Computed values

KLaMg2O4 (space group P4/mmm), -1.5% equibiaxial strain in (001) | PBEsol | cell parameter a: 3.975 Å | lattice parameter c: 7.168 Å | density ρ: 4.261 g/cm³ | ⟨d_NN⟩: 2.167 Å | shortest center-to-vertex distance in the Mg coordination polyhedron: 1.995 Å | maximum first-shell Mg–neighbour separation r_max: 1.995 Å
Co2Fe4NiPt (space group C2/m), +1% equibiaxial strain in (001) | PBE | cell parameter a: 9.014 Å | length of lattice vector b: 5.185 Å | lattice parameter c: 4.424 Å | density ρ: 10.12 g/cm³ | ⟨d_NN⟩: 2.540 Å | shortest center-to-vertex distance in the Co coordination polyhedron: 2.545 Å
BaBiNaO6Zr (space group I-4m2) | PBE | cell parameter a: 5.949 Å | lattice parameter c: 8.410 Å | density ρ: 6.210 g/cm³ | ⟨d_NN⟩: 2.270 Å
K3NaCr2O8 (space group P-3m1), -3% uniaxial strain along [0001] | PBE | cell parameter a: 5.986 Å | lattice parameter c: 7.396 Å | density ρ: 2.693 g/cm³ | ⟨d_NN⟩: 1.924 Å | shortest center-to-vertex distance in the Na coordination polyhedron: 2.388 Å | maximum first-shell Na–neighbour separation r_max: 2.388 Å [observed: unstrained K3NaCr2O8 (hexagonal, P-3m1): density 2.767 g/cm³; unstrained K3NaCr2O8 (P-3m1): a = 5.858, c = 7.523 Å (diffraction)]
CdS3SeZn3 (space group R3m), ε_[0001] = -1%, uniaxial | PBEsol | cell parameter a: 7.875 Å | lattice parameter c: 9.477 Å | density ρ: 4.734 g/cm³ | ⟨d_NN⟩: 2.369 Å | shortest center-to-vertex distance in the S coordination polyhedron: 2.337 Å | maximum first-shell S–neighbour separation r_max: 2.500 Å
Co3Zn2O8 (space group P63mc), -0.5% biaxial strain in the (0001) plane | r2SCAN | cell parameter a: 5.617 Å | lattice parameter c: 9.282 Å | density ρ: 5.703 g/cm³ | ⟨d_NN⟩: 1.868 Å | shortest center-to-vertex distance in the Co coordination polyhedron: 1.815 Å | maximum first-shell Co–neighbour separation r_max: 1.922 Å
S5Se3SnW3 (space group P3m1), ε_[11-20] = -1.5%, uniaxial | PBE+D3(BJ) | cell parameter a: 3.259 Å | lattice parameter c: 25.27 Å | density ρ: 7.699 g/cm³ | ⟨d_NN⟩: 2.496 Å | shortest center-to-vertex distance in the W coordination polyhedron: 2.423 Å | maximum first-shell W–neighbour separation r_max: 2.536 Å
O2SnZn (space group Pm) | PBE | cell parameter a: 3.597 Å | length of lattice vector b: 3.439 Å | lattice parameter c: 5.246 Å | density ρ: 5.714 g/cm³ | ⟨d_NN⟩: 2.036 Å | conventional unit-cell parameter β: 104.5 degrees
Er3GeNi2P (space group Pbcm) | PBE | cell parameter a: 5.440 Å | length of lattice vector b: 7.559 Å | lattice parameter c: 12.45 Å
AuIn3Ni2 (space group Cmmm), ε_[010] = +1%, uniaxial | PBE | cell parameter a: 5.620 Å | length of lattice vector b: 9.265 Å | lattice parameter c: 4.486 Å | density ρ: 9.367 g/cm³ | ⟨d_NN⟩: 2.700 Å | shortest center-to-vertex distance in the Au coordination polyhedron: 2.709 Å
PtS4Sn (space group P3m1), +1.6% equibiaxial strain in (0001) | PBE+D3(BJ) | cell parameter a: 3.668 Å | lattice parameter c: 10.73 Å | density ρ: 5.872 g/cm³ | ⟨d_NN⟩: 2.498 Å | shortest center-to-vertex distance in the S coordination polyhedron: 2.414 Å | maximum first-shell S–neighbour separation r_max: 2.584 Å
W2Si3Ge (space group Amm2), +1.6% biaxial strain in the (001) plane | r2SCAN | cell parameter a: 4.658 Å | length of lattice vector b: 4.658 Å | lattice parameter c: 7.854 Å | density ρ: 10.22 g/cm³ | ⟨d_NN⟩: 2.592 Å | shortest center-to-vertex distance in the Si coordination polyhedron: 2.558 Å
CdCoTe2 (space group R3m) | PBEsol (remark: not the ground state) | cell parameter a: 4.228 Å | lattice parameter c: 21.32 Å | density ρ: 6.439 g/cm³ | ⟨d_NN⟩: 2.548 Å
O5WZr (space group Pmm2), under an applied pressure of 5 GPa | PBE | cell parameter a: 3.805 Å | length of lattice vector b: 7.662 Å | lattice parameter c: 6.270 Å | density ρ: 6.451 g/cm³ | ⟨d_NN⟩: 1.889 Å | shortest center-to-vertex distance in the Zr coordination polyhedron: 1.958 Å
ClMn2P (space group R-3m), under an applied pressure of 6 GPa | PBE | cell parameter a: 3.595 Å | lattice parameter c: 17.44 Å | density ρ: 4.499 g/cm³ | ⟨d_NN⟩: 2.442 Å | shortest center-to-vertex distance in the P coordination polyhedron: 2.328 Å | maximum first-shell P–neighbour separation r_max: 2.329 Å
InN8ScY6 (space group R-3m) | PBE | cell parameter a: 3.430 Å | lattice parameter c: 66.47 Å | density ρ: 5.921 g/cm³ | ⟨d_NN⟩: 2.408 Å
Sn (space group I4/mmm) | PBEsol | cell parameter a: 7.983 Å | lattice parameter c: 4.642 Å | density ρ: 5.330 g/cm³ | ⟨d_NN⟩: 2.824 Å [observed: Sn (β (white, body-centred tetragonal), I41/amd): density 7.29 g/cm³]
O6PbSrTi2 (space group Pmm2), -2.25% equibiaxial strain in (010) | PBEsol | cell parameter a: 3.805 Å | length of lattice vector b: 7.915 Å | lattice parameter c: 3.907 Å | density ρ: 6.867 g/cm³ | ⟨d_NN⟩: 2.035 Å | shortest center-to-vertex distance in the Sr coordination polyhedron: 2.655 Å
wüstite (FeO) | PBEsol | cell parameter a: 4.249 Å | density ρ: 6.221 g/cm³ | ⟨d_NN⟩: 2.124 Å | shortest center-to-vertex distance in the Fe coordination polyhedron: 2.124 Å | maximum first-shell Fe–neighbour separation r_max: 2.124 Å [observed: a = 4.31 Å (fcc), density 6 g/cm³ (300 K)]
MoNbRu4Ti2 (space group Pmmm) | PBE | cell parameter a: 3.039 Å | length of lattice vector b: 6.069 Å | lattice parameter c: 6.503 Å | density ρ: 9.537 g/cm³ | ⟨d_NN⟩: 2.659 Å | shortest center-to-vertex distance in the Nb coordination polyhedron: 2.766 Å
C4Ni3Zr (space group P63/m) | PBE | cell parameter a: 7.984 Å | lattice parameter c: 2.708 Å
MgO2Zn (space group R3m) | PBEsol | cell parameter a: 3.231 Å | lattice parameter c: 31.52 Å | density ρ: 4.253 g/cm³ | ⟨d_NN⟩: 1.972 Å | shortest center-to-vertex distance in the O coordination polyhedron: 1.965 Å | maximum first-shell O–neighbour separation r_max: 1.982 Å
Zr6Ni16Ga6Ge (space group Fm-3m) | PBE | cell parameter a: 11.68 Å
Mo2SeTe3 (space group P-6m2), +1% equibiaxial strain in (0001) | rev-vdW-DF2 | cell parameter a: 3.510 Å | lattice parameter c: 27.47 Å | density ρ: 7.407 g/cm³ | ⟨d_NN⟩: 2.679 Å | shortest center-to-vertex distance in the Mo coordination polyhedron: 2.579 Å | maximum first-shell Mo–neighbour separation r_max: 2.735 Å